ordered BaGaTa₀.₅Nb₀.₅O₅ [P1̄]
functional: vdW-DF-cx
hole mass (harmonic mean over directions): 2.386 m_e

CsRhTe2 [R-3m]
functional: TM
hole mass (harmonic mean over directions): 0.417 m_e

Mn₆MoW₂ [Fmmm]
functional: DFT (PBEsol)
remark: doubtful: it relaxed to a cell whose proportions differ from the given one's by over 8%
density of states within about 0.4 eV of the Fermi level: 1.466 states/eV per atom
spin polarisation near the Fermi level: 56.90 %
highest zone-centre vibration of the computed cell: 239.3 cm⁻¹
largest spin moment on one atom: 1.308 μB
energy of mixing from Mn2Mo and Mn2W in the I4/mmm structure: 1.182 meV/atom

ordered BeZn₀.₅Cd₀.₅Se₂ [Pc]
functional: WC
remark: doubtful: it includes the strain energy of another functional's geometry
formation energy: -0.70 eV per atom

ordered Mg₀.₅Zn₀.₅S₀.₇₅Se₀.₂₅ [Pm], +1.6% uniaxial strain along [010]
functional: r2SCAN meta-GGA
volume: 22.1 Å³ per atom

Co₄Al₃Ge [P4/mmm]
functional: HSE06 hybrid DFT
theoretical band gap: 0.00 eV

BaPtF₆ [R3̄m]
functional: r2SCAN meta-GGA
remark: doubtful
electron effective mass: 1.65 electron masses

Tl₃SbS₃ [Cm], on the lattice of In3SbS3
functional: r2SCAN meta-GGA
lowest optical phonon at the zone centre (negative if imaginary): -39.40 cm⁻¹

ScAuO3 [Cmmm]
functional: r2SCAN meta-GGA
formation energy: -1.97 eV per atom

NiAuIn [Imma], +2% uniaxial strain along [010]
functional: HSE06 hybrid DFT
lowest optical phonon at the zone centre (negative if imaginary): 28.55 cm⁻¹

HfRh₂Zn [P4/mmm]
functional: DFT-LDA
lowest optical phonon at the zone centre (negative if imaginary): 137.2 cm⁻¹

CaNi₂Sn₂O₇ [I4/mmm]
functional: r2SCAN meta-GGA
remark: not the ground state
magnetic moment: 0.33 μB per atom

TiV2MoO6 [R3]
functional: r2SCAN meta-GGA
remark: doubtful
largest spin moment on one atom: 1.829 μB

VPt [P2₁/m]
functional: r2SCAN meta-GGA
volume: 14.0 Å³ per atom
experimental value: VPt (P4/mmm): volume = 14.08 Å³/atom (diffraction)

Y3Ru2In [P4/mmm], +2% biaxial strain in the (110) plane, other dimensions held
functional: SevenNet-l3i5 (machine-learned potential)
energy relative to the unstrained cell: 8.592 meV/atom
mean in-plane stress, positive in tension: 2.899 GPa

InAl3N2As2 [P3m1]
functional: rev-vdW-DF2
density of states within about 0.2 eV of the Fermi level: 0.086 states/eV per atom